When ordered AlP0.6Sb0.4 (space group I-4m2) is calculated with HSE06+D3(BJ), the calculated energy gap is 1.61 eV.
When an ultrathin sheet of rhombohedral BN (4-layer) is calculated with non-SCC DFTB+LJ (tight binding), the calculated energy gap is 3.94 eV. Experiment gives BN (R3m) an optical gap of 6.15 eV (film, 1 layer, 4 K, deep-UV reflectance contrast).
We ran PBE+D3(BJ) on a sheet of As2Te3 (space group C2/m) (3 layers) and found that its calculated energy gap is 0.53 eV. When bulk As2Te3 (C2/m) is measured, the band gap is 1.0 eV (298 K).
When Ta2V3CN4 (110) (space group I4/mmm) (4.2 Å thick film) is calculated with DFT (PBE), the calculated energy gap is 0.00 eV.
We ran DFT (PBE) on TaZrCN (space group P3m1) and found that its calculated energy gap is 0.00 eV.
We ran HSE06@PBE on beta-Si3N4 (space group P63/m) and found that its calculated energy gap is 5.78 eV. In the lab, Si3N4 (amorphous) shows a band gap of 5.0 eV (approximate value).
When MoN (space group P63/mmc) is calculated with r2SCAN+rVV10, the calculated energy gap is 0.00 eV. Experimentally, MoN (P63mc) has a band gap of 0 eV (a metal, no gap).
We ran WC on the (11-20) surface of InGaAsSb (space group R3m) (6.4 Å film) (remark: doubtful: so small a gap may close between the k-points) and found that its calculated energy gap is 0.05 eV.
When the (110) surface of Ba2PtH6 (space group Cmce) (8.2 Å film) is calculated with DFT (PBE), the calculated energy gap is 2.06 eV.
When the (010) surface of Ta2O5 (space group Pmmn) (6.5 Å film) is calculated with HSE06@PBE, the calculated energy gap is 3.82 eV. When bulk Ta2O5 (phase not stated) is measured, the band gap is 4.0 eV (approximate).
When BeTe (space group F-43m) is calculated with PBE0@PBE, the calculated energy gap is 3.23 eV. As measured, it has a band gap of 2.8 eV (zinc blende, 300 K, indirect, optical reflection).
When ilmenite-type ZnSnO3 (space group R-3) is calculated with DFT (PBEsol), the calculated energy gap is 1.39 eV. When it is measured, the optical gap is 3.7 eV (at an unstated temperature, by optical absorption).
We ran hybrid DFT (HSE06) on ordered Zr0.5Ti0.5O2 (space group I41/a) and found that its calculated energy gap is 4.84 eV. Experiment gives Zr0.5Ti0.5O2 (alloy, Pbcn) a band gap of 3.65 eV (diffuse reflectance at room temperature).
We ran HSE06@PBE on an ultrathin sheet of Sb2S3 (space group C2/m) (number of layers: 1) and found that its calculated energy gap is 1.97 eV. In the lab, bulk Sb2S3 (orthorhombic, Pnma) shows a band gap of 1.7 eV (300 K).
We ran DFT (r2SCAN) on a (110) slab of Li (thickness t ≈ 7 Å) and found that its calculated energy gap is 0.00 eV.
We ran MS2 on the (11-20) surface of CdZnS2 (space group P3m1) (7.9 Å film) and found that its calculated energy gap is 2.53 eV.
When SnGeCSiO8 (space group Imm2) is calculated with r2SCAN+D3(BJ), the calculated energy gap is 2.67 eV.
When zinc-blende GaAs (110) (space group F-43m) (22.0 Å thick film) is calculated with AM05, the calculated energy gap is 0.80 eV. In the lab, bulk GaAs (F-43m) shows a band gap of 1.4 eV (300 K).
We ran DFT (PBEsol) on BaSi (001) (space group Cmcm) (22.5 Å thick film) and found that its calculated energy gap is 0.00 eV.
When AlB2N2P (100) (space group Imm2) (5.3 Å thick film) is calculated with DFT (r2SCAN), the calculated energy gap is 0.58 eV.
When an ultrathin sheet of InS (space group P-6m2) (4-layer) is calculated with PBE0@PBE, the calculated energy gap is 2.36 eV. Experimentally, bulk InS (orthorhombic, Pnnm) has a band gap of 1.9 eV.
When the (11-20) surface of CuPt-ordered Ga2AsSb (space group R3m) (8.3 Å film) is calculated with DFT (LDA), the calculated energy gap is 0.71 eV. In experiments on bulk GaAs0.5Sb0.5 (alloy, F-43m), the band gap is 0.81 eV.
We ran DFT (PBE) on In3P2Sb (space group I-4m2) and found that its calculated energy gap is 0.00 eV.
We ran DFT (r2SCAN) on Sr2MgWO6 (100) (space group I4/m) (8.2 Å thick film) and found that its calculated energy gap is 2.13 eV. When bulk Sr2MgWO6 (I4/m) is measured, the optical gap is 3.6 eV (at room temperature, from the onset of optical absorption).